{"compound": "ordered Sn₀.₅Ge₀.₂₅Si₀.₂₅", "space_group": "P4̄m2, no. 115", "system": "(001) plane strained biaxially by +1%", "method": "GGA-PBEsol", "strain-induced change in total energy [meV per atom]": 1.360, "mean in-plane stress σ∥ (positive = tensile) [GPa]": 0.875}
{"compound": "ordered Hg₀.₂₅Zn₀.₇₅Se₀.₅Te₀.₅", "space_group": "Pm, no. 6", "method": "r²SCAN", "calculated energy band gap [eV]": 0.64}
{"compound": "Ba₃ZrSn₂O₉", "space_group": "P4/mmm, no. 123", "system": "at 8 GPa", "method": "PET-OMat-S (machine-learned potential)", "cell volume per atom [Å3/atom]": 14.1}
{"compound": "orthorhombic MgGeN2", "space_group": "Pna21", "method": "PET-OMat-S+D3(BJ) (machine-learned potential)", "cell volume per atom [Å3/atom]": 11.8}
{"compound": "NaCuH₂O₂", "space_group": "C2, no. 5", "method": "GGA-PBEsol", "minimum optical phonon frequency ω_min at the Γ point (imaginary modes negative) [1/cm]": 21.08}
{"compound": "cesium monoantimonide", "space_group": "P6₃/mmc, no. 194", "method": "PET-OMat-S (machine-learned potential)", "relative energy vs. the P212121 polymorph [meV per atom]": 817.7}
{"compound": "ordered W₀.₃₇₅Mo₀.₆₂₅N", "space_group": "C2/m, no. 12", "system": "uniaxial strain ε = +2% along [001]", "method": "r²SCAN", "a-axis length [Å]": 12.44, "b lattice parameter [Å]": 2.833, "c-axis lattice parameter [Å]": 10.07, "density [g cm⁻³]": 11.72, "average distance from each atom to its closest neighbor [Å]": 2.156, "distance from tungsten to the closest atom in its first coordination shell [Å]": 2.148}
{"compound": "TiTaWSi₆", "space_group": "P2, no. 3", "system": "uniaxial strain ε = -3% along [001]", "method": "SCAN", "density of states N(E) averaged over approximately EF ± 0.2 eV [states/eV per atom]": 0.313}
{"compound": "diantimony tritelluride", "system": "two-dimensional structure, biaxial in-plane strain ε = -0.5%", "method": "GGA-PBE", "average distance from each atom to its closest neighbor [Å]": 3.042, "separation of the outermost nuclei along the surface normal [Å]": 7.437, "distance from antimony to the closest atom in its first coordination shell [Å]": 3.007, "maximum distance from Sb to its first-shell neighbors [Å]": 3.182}
{"compound": "CaGa₂P₂", "space_group": "P6₃/mmc, no. 194", "method": "r²SCAN", "calculated energy band gap [eV]": 0.46}
{"compound": "lanthanum oxyselenide", "space_group": "P3̄m1, no. 164", "system": "uniaxial ε_[0001] = +2%, ε⊥ = 0", "method": "GGA-PBE", "calculated energy band gap [eV]": 2.33}
{"compound": "Li₂TaSbO₆", "space_group": "R3, no. 146", "method": "GGA-PBE", "density [g cm⁻³]": 6.384, "average distance from each atom to its closest neighbor [Å]": 1.981, "a-axis length [Å]": 5.188, "c-axis lattice parameter [Å]": 13.81, "mean Sb-site bond distance (CN = 6) [Å]": 2.006}
{"compound": "marcasite ferrous disulfide", "space_group": "Pnnm, no. 58", "system": "uniaxial strain ε = +0.8% along [001]", "method": "PET-OMat-S (machine-learned potential)", "strain-induced change in total energy [meV per atom]": 0.653, "uniaxial stress σ (positive in tension) [GPa]": 2.057}
{"compound": "Mg₂TiSiO₆", "space_group": "R3, no. 146", "method": "rigid-ion Morse (force field)", "elastic stiffness coefficient c44 [GPa]": 56.37, "Poisson's ratio νH in the Hill approximation": 0.306, "longitudinal sound velocity vl (polycrystalline) [km/s]": 8.741, "aggregate shear-wave velocity VS [km/s]": 4.624, "Debye characteristic temperature from elastic data [K]": 716.5}
{"compound": "L21 AuAgZn₂", "method": "SCAN", "calculated energy band gap [eV]": 0.00}
{"compound": "titanium(IV) oxide", "space_group": "P6₂22, no. 180", "measured": "TiO2 (anatase, I41/amd): hole mass = 0.8 m_e (298 K)", "method": "GGA-PBE", "remark": "doubtful", "mh* (harmonic average over directions) [m_e]": 1.657}
{"compound": "La₂ScAlO₆", "space_group": "I4/m, no. 87", "system": "(001) plane strained biaxially by +1.6%", "method": "r²SCAN", "cell volume per atom [Å3/atom]": 12.3}
{"compound": "GaAl₂SbAs₂", "space_group": "P3m1, no. 156", "method": "PET-OMAD-S (machine-learned potential)", "minimum optical phonon frequency ω_min at the Γ point (imaginary modes negative) [1/cm]": 51.41}
{"compound": "aluminium", "system": "face-centered cubic starting structure", "method": "PW91", "density of states N(E) averaged over approximately EF ± 0.2 eV [states/eV per atom]": 0.411, "average Fermi velocity [10⁵ m/s]": 14.36}
{"compound": "Zn₆WO₈", "space_group": "Fm3̄m, no. 225", "method": "r²SCAN", "remark": "doubtful", "minimum optical phonon frequency ω_min at the Γ point (imaginary modes negative) [1/cm]": 52.29}
{"compound": "magnesium silicon arsenide", "space_group": "Pna2₁, no. 33", "system": "at the lattice parameters of MgSiP₂", "measured": "unstrained MgSiAs2 (I-42d): band gap = 1.83 eV", "method": "HSE06@PBE", "calculated energy band gap [eV]": 2.10}
{"compound": "Ba₂SnPbO₆", "space_group": "P4/mmm, no. 123", "method": "GGA-PBEsol", "cell volume per atom [Å3/atom]": 14.9}
{"compound": "InGaS₃", "space_group": "R3c, no. 161", "system": "(0001) plane strained biaxially by +3%", "method": "r²SCAN", "minimum optical phonon frequency ω_min at the Γ point (imaginary modes negative) [1/cm]": 57.75}
{"compound": "KNaI2", "space_group": "R-3m", "system": "+3% biaxial strain in the (0001) plane, other dimensions held", "method": "GW (G₀W₀@PBE)", "calculated energy band gap [eV]": 5.75}